Within MS2, B8 MgTe is found to have a calculated smallest direct gap of 2.611 eV. When MgTe (F-43m) is measured, the band gap is 3.6 eV.
Pb2SSe in P4/mmm was studied in DFT-r2SCAN, where its energy relative to the R-3m structure equals 11.48 meV/atom.
Ti₃C₂Ge MAX phase was studied in PET-OMat-S (machine-learned potential), where its volume equals 12.4 Å³/atom.
NbW3S8 in Cm (-1% uniaxial strain along [010]) was studied in rev-vdW-DF2, where its volume equals 17.9 Å³/atom.